How well do first-principles methods describe C4H12CaO10 (P-1)?

### Volume
| source | value | notes |
|---|---|---|
| r2SCAN+rVV10 | 8.54 Å³/atom | calculated |
| measured | 9.00 Å³/atom | 298 K, diffraction |